Simulation summary

Compound; Symmetry; Case; Method; Remark; V/N [A^3/atom]; measured
Zn2STe; P3m1; -0.75% biaxial strain in the (11-20) plane; Stillinger-Weber (force field); -; 24.1; -
AlIn3P2N2; No. 38; -; r2SCAN meta-GGA; -; 18.8; -
TaNbRu2; P4/mmm; -1.5% biaxial strain in the (100) plane; DFT (PBEsol); -; 15.3; -
PdLi2O2; No. 15; -; MACE-MPA-0 (machine-learned potential); -; 11.0; PdLi2O2 (Immm): volume 10.41 Å³/atom (diffraction)
Rb2N2O3Se2S; No. 6; -0.8% biaxial strain in the (001) plane; DFT (PBEsol); -; 23.5; -
delta-titanium nitride; -; -3% uniaxial strain along [001]; DFT-LDA; -; 9.0; unstrained TiN (Fm-3m): volume 9.49 Å³/atom (diffraction)
PdCo2; No. 71; -3% biaxial strain in the (001) plane; MEAM (force field); doubtful: it relaxed to a cell whose proportions differ from the given one's by over 8%; 12.1; -
Al3GaN4; Pm-3m; at 8 GPa; PET-OMat-S (machine-learned potential); -; 8.5; -